DFT results

LiNbO2 in P6_3/mmc, hexagonal, (10-10) biaxial strain, ε = +1%; r²SCAN (remark: without LO-TO splitting); maximum zone-center phonon frequency (no LO-TO splitting) 707 cm⁻¹
Ni3Al in Fm-3m, cubic; GGA-PBEsol; V/N 11.0 Å³ per atom
Zr2Co2Ag in Immm, orthorhombic, (001) biaxial strain, ε∥ = +1.5%, ε⊥ = 0; r²SCAN; magnetization M 0.16 μB/atom
Sr2SnO3F2 in P4/nmm, tetragonal; r²SCAN; calculated density 5.183 g/cc; mean nearest-neighbor separation 2.226 angstrom; cell parameter a 3.820 angstrom; c-axis lattice parameter 16.69 angstrom; mean distance d_avg of the 5 nearest atoms from the Sn site 2.017 angstrom
Zn5InTe in P4/mmm, tetragonal; MACE-MPA-0 (machine-learned potential) (remark: without LO-TO splitting); maximum zone-center phonon frequency (no LO-TO splitting) 126 cm⁻¹
wulfenite (PbMoO4); GGA-PBEsol; calculated density 6.917 g/cc; mean nearest-neighbor separation 1.915 angstrom; cell parameter a 5.429 angstrom; c-axis lattice parameter 11.96 angstrom; average distance between Pb and its 8 nearest neighbours 2.603 angstrom [expt.: density = 6950 kg/m³, or 6.95 g/cm³ (scheelite, 298 K), a = 5.427, c = 12.092 Å (scheelite, 300 K, powder x-ray diffraction)]
Hf5Mo in Cmmm, orthorhombic; HISS; calculated bandgap energy 0.00 eV
Ga3Al2Bi3Sb2 in C2, monoclinic, (001) biaxial strain, ε∥ = +2.4%, ε⊥ = 0; r²SCAN; mean nearest-neighbor separation 2.732 angstrom; shortest bond length from Ga to its first coordination sphere 2.705 angstrom; maximum distance from Ga to its first-shell neighbors 2.794 angstrom